Task: estimate the MACE-MPA-0 (machine-learned potential) result for zinc-blende HgSe (No. 216) (-1.2% biaxial strain in the (111) plane) (remark: without LO-TO splitting).
Answer: highest zone-center phonon frequency 108 cm⁻¹
Measurements on unstrained HgSe (F-43m) find a highest zone-centre phonon of 132 cm⁻¹ (far-infrared reflectivity).

Task: estimate the GGA-PBEsol result for Hf₃Co₃Ge₂Si (No. 174).
Answer: density 11.24 g/cm³, mean distance to the nearest neighbour 2.495 Å, lattice constant a 6.274 Å, lattice constant c 3.838 Å and mean distance from the Hf site to its 15 nearest neighbours 2.937 Å

Q: What does HSEsol give for Mg₂AsCl (No. 160) (+2.25% uniaxial strain along [0001])?
A: The computed smallest direct gap is 0.538 eV.

Q: What does GGA-PBE give for Cd4Te3Se (P-43m) (+1% biaxial strain in the (111) plane)?
A: The energy relative to the unstrained cell is 1.167 meV/atom and the mean in-plane stress, positive in tension is 0.661 GPa.

Task: estimate the RPBE result for TiTaCAl (R3m) (remark: doubtful: it includes the strain energy of another functional's geometry).
Answer: formation energy -0.61 eV per atom

Q: What does r²SCAN give for Cd₄SSe₂Te (No. 156) (+1% biaxial strain in the (0001) plane)?
A: The strain normal to the (0001) plane is -0.889 %.

Task: estimate the GGA-PBE result for HfC (No. 225) (on the lattice of TiC).
Answer: bulk modulus 516 GPa
As measured, unstrained HfC (B1 NaCl, Fm-3m) has a bulk modulus of 242 GPa (298 K).

Task: estimate the PBE+SOC result for a sheet of BiSbSTe2 (remark: doubtful).
Answer: ionization potential 5.99 eV

Q: What does WC give for Pt₂Pd₃Ge₂Si₃ (No. 156) (at 10 GPa)?
A: The computed band gap is 0.00 eV.

Q: What does GGA-PBEsol give for PbRuPAs (No. 156)?
A: The volume is 23.0 Å³ per atom.

Task: estimate the GGA-PBEsol result for LaCrTeO₆ (No. 163).
Answer: volume 13.3 Å³ per atom

Q: What does GGA-PBEsol give for BaPtP (No. 198) (-3% uniaxial strain along [111])?
A: The lattice constant a is 6.502 Å, the density is 8.790 g/cm³, the mean distance to the nearest neighbour is 2.601 Å, the shortest distance from P to its first shell of neighbours is 2.333 Å, the longest distance from P to its first shell of neighbours is 2.357 Å and the mean transverse strain is 0.970 %.
Experiment gives unstrained BaPtP (SrSi2-type derivative, P213) a = 6.533 Å.

Q: What does GGA-PBEsol give for ScTaO₄ (No. 65)?
A: The density is 6.779 g/cm³, the mean distance to the nearest neighbour is 1.997 Å, the lattice constant a is 6.660 Å, the lattice constant b is 6.853 Å, the lattice constant c is 3.112 Å and the mean distance from the Sc site to its 6 nearest neighbours is 2.097 Å.

Q: What does GGA-PBEsol give for hexagonal NbSi₂?
A: The density of states within about 0.2 eV of the Fermi level is 0.390 states/eV per atom.

Q: What does PET-OMat-S (machine-learned potential) give for Nb4ZrN5 (R-3m)?
A: The lowest optical phonon at the zone centre (negative if imaginary) is 86.45 cm⁻¹.

Q: What does DFT-LDA give for YScTa₂O₈ (No. 5) (+6.75% shear strain between [100] and [010])?
A: The mean distance to the nearest neighbour is 1.943 Å, the shortest distance from O to its first shell of neighbours is 1.857 Å and the longest distance from O to its first shell of neighbours is 1.959 Å.